Calculated properties

With HSE06, we obtain for HfMoB2 (Amm2) (on the lattice of TaMoB2) an average DOS within approximately ±0.2 eV of the Fermi level of 0.093 states/eV per atom.

Calculations on Nb$_3$Rh (Fm$\bar{3}$m) with HSE06 yield an average DOS within approximately ±0.2 eV of the Fermi level of 0.501 states/eV per atom and a Fermi-surface average of v$_F$ of 4.030 10⁵ m/s.

Calculations on Ge$_6$SiC (P3m1) with GFN1-xTB (tight binding) yield an average DOS within approximately ±0.2 eV of the Fermi level of 0.129 states/eV per atom.

Calculations on NbNi$_4$Ga (C2/m) (-1% biaxial strain parallel to (010)) with r2SCAN-L yield an average DOS within approximately ±0.2 eV of the Fermi level of 0.635 states/eV per atom.

With HISS+SOC, we obtain for Ba$_2$Sb (Fm$\bar{3}$m) an average DOS within approximately ±0.2 eV of the Fermi level of 0.524 states/eV per atom, a Fermi-surface average of v$_F$ of 4.730 10⁵ m/s, an isotropic shear modulus μ (Hill approximation) of 11.43 GPa, a Hill-averaged Young's modulus of 29.90 GPa, an elastic stiffness constant C$_{11}$ of 50.11 GPa and an elastic stiffness constant C$_{12}$ of 13.86 GPa.

With optPBE-vdW, we obtain for TaSi$_2$ (Fddd) (shear strain of +2.25% between the [100] and [001] directions) an average DOS within approximately ±0.2 eV of the Fermi level of 0.257 states/eV per atom, a strain energy of 3.173 meV per atom and a stress in shear of 2.966 GPa.

Calculations on rock salt ScS ([110] axis strained uniaxially by +3.6%) with TPSS yield an average DOS within approximately ±0.2 eV of the Fermi level of 0.516 states/eV per atom and a Fermi-surface average of v$_F$ of 7.228 10⁵ m/s.

Calculations on PtPdAg$_4$ (Pmmm) with vdW-DF3-opt1 yield an average DOS within approximately ±0.2 eV of the Fermi level of 0.304 states/eV per atom.

With PBEsol, we obtain for hexagonal Mn$_3$Sn an average DOS within approximately ±0.2 eV of the Fermi level of 1.042 states/eV per atom, a spin polarization around the Fermi energy of 23.25 % and a largest on-site spin moment of 1.659 μ_B. Experiment gives it an ordered moment of 2.54 μB (single crystal, for Mn, single-crystal neutron diffraction at 300 K).

With N12, we obtain for Hg$_2$Al (P2$_1$/m) (constrained to the Ag$_2$Al lattice) an average DOS within approximately ±0.2 eV of the Fermi level of 0.329 states/eV per atom.

With OFR2, we obtain for ordered Hf$_{0.5}$Ti$_{0.5}$Se$_2$ (C2/m) an average DOS within approximately ±0.2 eV of the Fermi level of 0.117 states/eV per atom.

With LDA, we obtain for TaAu$_3$Zn$_2$ (P4/mmm) (constrained to the TaCu$_3$Zn$_2$ lattice) an average DOS within approximately ±0.2 eV of the Fermi level of 0.335 states/eV per atom.

Calculations on CV2 (P-3m1) (-2.4% uniaxial strain along [11-20]) with PBEsol yield an average DOS within approximately ±0.2 eV of the Fermi level of 0.514 states/eV per atom, a strain energy of 7.267 meV per atom and an axial stress under uniaxial loading (tensile positive) of -9.294 GPa.

With BLYP, we obtain for Ca$_2$AuSn (P4/mmm) an average DOS within approximately ±0.2 eV of the Fermi level of 0.428 states/eV per atom.

With LDA, we obtain for Ti₃AuN (Pm3̄m, no. 221) (+3% biaxial strain in the (001) plane, other dimensions held) an average DOS within approximately ±0.2 eV of the Fermi level of 1.143 states/eV per atom and a largest on-site spin moment of 0.000 μ_B.

Calculations on In$_4$NSb$_3$ (Cm) with optB88-vdW yield an average DOS within approximately ±0.2 eV of the Fermi level of 0.199 states/eV per atom.

Calculations on V$_6$WSi (Pm$\bar{3}$) with HSE06 yield an average DOS within approximately ±0.2 eV of the Fermi level of 0.478 states/eV per atom, an isotropic shear modulus μ (Hill approximation) of 87.38 GPa, a Hill-averaged Young's modulus of 231.5 GPa, an elastic stiffness constant C$_{11}$ of 333.0 GPa, an elastic stiffness constant C$_{12}$ of 163.9 GPa and an elastic stiffness constant C$_{44}$ of 89.32 GPa.

With HSE06, we obtain for LaPtGe2As (I4mm) an average DOS within approximately ±0.2 eV of the Fermi level of 0.287 states/eV per atom.

Calculations on Sc$_2$IrPd (P4/mmm) with PBEsol yield an average DOS within approximately ±0.2 eV of the Fermi level of 0.490 states/eV per atom, a Fermi-surface average of v$_F$ of 5.462 10⁵ m/s, an isotropic shear modulus μ (Hill approximation) of 50.94 GPa, a Hill-averaged Young's modulus of 137.1 GPa, an elastic stiffness constant C$_{11}$ of 206.2 GPa and an elastic stiffness constant C$_{12}$ of 107.4 GPa.

With HSE06, we obtain for BaCuAs2 (R-3m) an average DOS within approximately ±0.2 eV of the Fermi level of 0.466 states/eV per atom.

Calculations on NbTiCN (R3m) (P = 7.5 GPa) with HSE06 yield an average DOS within approximately ±0.2 eV of the Fermi level of 0.269 states/eV per atom and a Fermi-surface average of v$_F$ of 7.890 10⁵ m/s.

With r2SCAN, we obtain for Fe$_2$AlSi$_2$ (P$\bar{3}$m1) an average DOS within approximately ±0.2 eV of the Fermi level of 0.855 states/eV per atom.

Calculations on Mg3Sc4Ti (P4/mmm) with PBEsol yield an average DOS within approximately ±0.2 eV of the Fermi level of 1.153 states/eV per atom, an isotropic shear modulus μ (Hill approximation) of 32.47 GPa, a Hill-averaged Young's modulus of 81.45 GPa, an elastic stiffness constant C$_{11}$ of 103.8 GPa, an elastic stiffness constant C$_{12}$ of 16.33 GPa and an elastic stiffness constant C$_{13}$ of 45.60 GPa.

Calculations on BaLaSi2 (Cmcm) with HISS yield an average DOS within approximately ±0.2 eV of the Fermi level of 0.524 states/eV per atom.